According to r2SCAN, Ba4LaBi3O12 (Im-3m) has a volume of 17 Å³ per atom.
At the r2SCAN level, Hf4CuSnC2 (P-6m2) shows a volume of 16 Å³ per atom.
According to r2SCAN, Sc2AsSe (Pmmn) has a volume of 20 Å³ per atom.
At the r²SCAN+rVV10 level, Bi₃Te₂Se (P3̄m1) shows a volume of 33 Å³ per atom.
At the r²SCAN+rVV10 level, K₂TlPbCl₆ (P2₁/c) shows a volume of 30 Å³ per atom.
According to r2SCAN, Fe3Sn2 (Pnma) has a volume of 16 Å³ per atom.
According to r2SCAN, Ni₂Pt₉Ag (P4/mmm) has a volume of 15 Å³ per atom.
According to r2SCAN, Sc₄Rh₅Cu (P4/mmm) has a volume of 16 Å³ per atom.
At the r²SCAN+rVV10 level, Rb₂LaPmSe₄ (P2/m) shows a volume of 33 Å³ per atom.
At the r2SCAN level, Ba₂Ni₂Sn₂N (C2/m) shows a volume of 24 Å³ per atom.
At the r2SCAN level, LiOsWO₆ (P4₂nm) shows a volume of 11 Å³ per atom.
At the r²SCAN+rVV10 level, Ba₂MnNpS₅ (Cmc2₁) shows a volume of 26 Å³ per atom.
At the r2SCAN level, LiCrZrS₄ (Imma) shows a volume of 20 Å³ per atom.
At the r²SCAN+rVV10 level, Ba₃SbP (P2₁/c) shows a volume of 40 Å³ per atom.
According to r²SCAN+rVV10, RaCuS₃ (P2₁) has a volume of 25 Å³ per atom.
According to r²SCAN+rVV10, SmHCl₂ (R3m) has a volume of 21 Å³ per atom.
At the r2SCAN level, WCo₃Ni₄ (I4/mmm) shows a volume of 11 Å³ per atom.
At the r²SCAN+rVV10 level, TmBr2F (Immm) shows a volume of 27 Å³ per atom.
According to r2SCAN, Zr₃Ga₅ (Cmcm) has a volume of 18 Å³ per atom.
At the r2SCAN level, ErMn2 (Cmcm) shows a volume of 19 Å³ per atom. In the lab, ErMn2 (P63/mmc) shows a volume of 17.35 Å³/atom (diffraction).
At the r2SCAN level, Co₃Ir₂ (C2/m) shows a volume of 12 Å³ per atom.
At the r2SCAN level, Zr₈ZnC₄ (I4/m) shows a volume of 17 Å³ per atom.
According to r2SCAN, TiPt₅Be₄ (P4/mmm) has a volume of 12 Å³ per atom.
At the r2SCAN level, Ag₂Au₇Ge₂ (Immm) shows a volume of 18 Å³ per atom.
At the r2SCAN level, Sr2PtAgIn4 (Amm2) shows a volume of 25 Å³ per atom.
According to r²SCAN+rVV10, Zr₃SbS₈ (R3̄m) has a volume of 24 Å³ per atom.
At the r²SCAN+U level, Tl₅Ce₂Br₁₂ (C2/m) shows a volume of 39 Å³ per atom.
At the r2SCAN level, LaNiAuAl₂ (P4/nmm) shows a volume of 19 Å³ per atom.
According to r²SCAN+rVV10, C₁₅H₁₅ClN₄O₄ (P1̄) has a volume of 9 Å³ per atom.
According to r2SCAN, Y₄Rh₃ (R3̄m) has a volume of 23 Å³ per atom.
According to r²SCAN+rVV10, CsK₂AgO₂ (I4/mmm) has a volume of 23 Å³ per atom.
According to r²SCAN+rVV10, Cs₂SnBr₅Cl (I4mm) has a volume of 34 Å³ per atom.